DFT results

When ScGa4AlN6 in P3m1 is calculated with r2SCAN, the calculated direct band gap is 2.491 eV.
We ran GW (G₀W₀@r²SCAN) on Cd4Zn2SeS3Te2 in C2, monoclinic and found that its calculated energy gap is 1.58 eV.
When NaIrTe2 in P-3m1, trigonal is calculated with SevenNet-0 (machine-learned potential), the bulk modulus K is 49 GPa.
We ran TM on rock-salt GaN in Fm-3m, cubic (-1% biaxial strain in the (111) plane) and found that its atomic volume is 9.4 Å³ per atom. As measured, unstrained GaN (P63mc) has a volume of 11.52 Å³/atom (diffraction).